{"formula": "rhombohedral HgPbTe₂", "sg": "R3m, rhombohedral", "case": "+3.6% biaxial strain in the (0001) plane", "xc": "MACE-MPA-0+D3(BJ) (machine-learned potential)", "atomic volume [Å^3/atom]": 38}
{"formula": "monoclinic Ga₃AlN₄", "sg": "Cm, monoclinic", "xc": "GFN1-xTB (tight binding)", "atomic volume [Å^3/atom]": 13}
{"formula": "hexagonal close-packed Ir", "case": "at 5 GPa", "xc": "r2SCAN", "atomic volume [Å^3/atom]": 14, "experiment": "Ir (Fm-3m) at ambient pressure: volume 14.15 Å³/atom (diffraction)"}
{"formula": "beta-cristobalite SiO₂", "sg": "Fd-3m, cubic", "case": "at 3 GPa", "xc": "non-SCC DFTB (tight binding)", "atomic volume [Å^3/atom]": 16, "experiment": "SiO2 (Fd-3m) at ambient pressure: volume 15.04 Å³/atom (diffraction)"}
{"formula": "cubic CuBr", "sg": "Pa-3, cubic", "xc": "GFN1-xTB (tight binding)", "atomic volume [Å^3/atom]": 22, "experiment": "CuBr (F-43m): volume 23.09 Å³/atom (diffraction)"}
{"formula": "perovskite SrTaNO2", "sg": "I4/mcm", "xc": "PET-MAD-S 1.6 (machine-learned potential)", "atomic volume [Å^3/atom]": 13}
{"formula": "CuGaW2O8", "sg": "P2", "case": "+1% biaxial strain in the (010) plane", "xc": "PBE", "atomic volume [Å^3/atom]": 11}
{"formula": "tetragonal ZrHfSi₂O₈", "sg": "I-4m2, tetragonal", "xc": "PBEsol", "atomic volume [Å^3/atom]": 11}
{"formula": "rhombohedral GeSiC₂", "sg": "R3m, rhombohedral", "xc": "PBE+D3", "atomic volume [Å^3/atom]": 12}
{"formula": "monoclinic W₄Se₇Te", "sg": "Pm, monoclinic", "xc": "r2SCAN+D3(BJ)", "atomic volume [Å^3/atom]": 21}
{"formula": "rhombohedral AlGa₃P₃As", "sg": "R3m, rhombohedral", "xc": "PET-OMAD-S+D3(BJ) (machine-learned potential)", "atomic volume [Å^3/atom]": 20}
{"formula": "orthorhombic GeTiO₄", "sg": "Cmmm, orthorhombic", "xc": "PBE", "atomic volume [Å^3/atom]": 10}
{"formula": "NbW3CN3", "sg": "P3m1", "xc": "PET-MAD-S 1.6 (machine-learned potential)", "atomic volume [Å^3/atom]": 10}
{"formula": "BaTiGe", "sg": "P4/nmm", "case": "+0.8% biaxial strain in the (001) plane", "xc": "SevenNet-l3i5 (machine-learned potential)", "atomic volume [Å^3/atom]": 31}
{"formula": "trigonal Si₂GeSn", "sg": "P3m1, trigonal", "xc": "GFN1-xTB (tight binding)", "atomic volume [Å^3/atom]": 25}
{"formula": "orthorhombic NbYO₄", "sg": "Cmmm, orthorhombic", "xc": "r2SCAN", "atomic volume [Å^3/atom]": 13, "experiment": "NbYO4 (C2/c): volume 12.36 Å³/atom (diffraction)"}
{"formula": "La3Si2N3O4", "sg": "I-4m2", "xc": "PET-OMAD-S (machine-learned potential)", "atomic volume [Å^3/atom]": 12}
{"formula": "monoclinic GaCu₂ScO₄", "sg": "C2/m, monoclinic", "xc": "SevenNet-0+D3(BJ) (machine-learned potential)", "atomic volume [Å^3/atom]": 12}
{"formula": "rhombohedral CrNaSe₂", "sg": "R-3m, rhombohedral", "xc": "PBEsol", "atomic volume [Å^3/atom]": 20, "experiment": "volume 20.50 Å³/atom (300 K, diffraction)"}
{"formula": "Rb2KInF6", "sg": "Fm-3m", "xc": "MACE-MPA-0 (machine-learned potential)", "atomic volume [Å^3/atom]": 20, "experiment": "volume 18.78 Å³/atom (298 K, diffraction)"}
{"formula": "ZrVSe4", "sg": "Pc", "case": "+1.6% biaxial strain in the (001) plane", "xc": "PBEsol", "atomic volume [Å^3/atom]": 22}
{"formula": "monoclinic SnGe₂SiO₈", "sg": "C2/m, monoclinic", "case": "-0.5% uniaxial strain along [001]", "xc": "PBEsol", "atomic volume [Å^3/atom]": 10}
{"formula": "tetragonal ThSbTe", "sg": "P4/nmm, tetragonal", "case": "-2% biaxial strain in the (100) plane", "xc": "SevenNet-0 (machine-learned potential)", "atomic volume [Å^3/atom]": 30}
{"formula": "trigonal Mo₃WS₄Se₄", "sg": "P3m1, trigonal", "case": "-1.2% biaxial strain in the (0001) plane", "xc": "PBE+D3(BJ)", "atomic volume [Å^3/atom]": 18}